crystal	symmetry	experiment	theory	remark	result
half-Heusler TiCoSb	-	-	rev-vdW-DF2	-	spin moment of Ti 0.00 μB; spin moment of Co 0.00 μB
β-Ti3Au	Pm-3n	-	DFT (PBE)	-	spin moment of Ti 0.00 μB
B19 TiPt	#51	-	rVV10	-	spin moment of Ti 0.00 μB
TiOCl	Pmmn	-	revTPSS	it relaxed far from the starting structure	spin moment of Ti 0.00 μB
B19 TiPd	#51	-	r2SCAN0	-	spin moment of Ti 1.01 μB
CdI2-type TiCl2	-	-	DFT (r2SCAN)	-	spin moment of Ti 1.44 μB
CsCl-type TiCo	-	-	revPBE	-	spin moment of Ti 0.07 μB; spin moment of Co 1.04 μB
Ti4O7	P-1	-	DFT-LDA	-	spin moment of Ti 0.00 μB
TiOBr	#59	-	B3LYP	it relaxed far from the starting structure	spin moment of Ti 0.69 μB
eta-Ti4Ni2O	-	-	vdW-DF2	-	spin moment of Ti 0.16 μB; spin moment of Ni 0.09 μB
C14 TiCr2	#194	-	AM05	-	spin moment of Ti 0.00 μB; spin moment of Cr 0.00 μB
CsCl-type TiFe	-	-	HSE06+D3	-	spin moment of Ti 1.25 μB; spin moment of Fe 2.60 μB
perovskite YTiO3	Pnma	ordered moment 0.753 μB (for Ti, the component along the 7.6 Å axis, at 2 K, by neutron diffraction, on a powder)	DFT-LDA	-	spin moment of Ti 0.34 μB
TiBr2	#164	-	r2SCAN+U+rVV10	-	spin moment of Ti 1.61 μB
spinel LiTi2O4	#227	-	r2SCANh	-	spin moment of Ti 0.34 μB
Ti2Ga	P63/mmc	-	BEEF-vdW	-	spin moment of Ti 0.00 μB
Ti5Ge3	#193	-	r2SCAN0	-	spin moment of Ti 0.56 μB
B2 TiNi	-	-	PBE+D3	-	spin moment of Ti 0.00 μB; spin moment of Ni 0.00 μB
TiAu2	#139	-	BLYP	-	spin moment of Ti 0.55 μB
L10 TiRh	-	-	LAK	-	spin moment of Ti 0.29 μB
D88 Ti5Si3	-	-	hybrid DFT (HSE06)	-	spin moment of Ti 0.27 μB
γ-TiAl	-	-	rVV10	-	spin moment of Ti 0.00 μB
TiMn2 Laves phase	-	-	rVV10	-	spin moment of Ti 0.00 μB; spin moment of Mn 0.00 μB
Na2Ti2Sb2O	#139	-	HSE06+D3	-	spin moment of Ti 0.61 μB
A15 Ti3Ir	-	-	revPBE	-	spin moment of Ti 0.00 μB
rhombohedral TiF3	R-3c	-	optB88-vdW	-	spin moment of Ti 0.72 μB
corundum-type Ti2O3	#167	-	HSE06+D3	-	spin moment of Ti 0.56 μB
TiNiSb	F-43m	-	r2SCAN+rVV10	-	spin moment of Ti 0.41 μB
Na2Ti2As2O	#139	-	vdW-DF2	-	spin moment of Ti 0.39 μB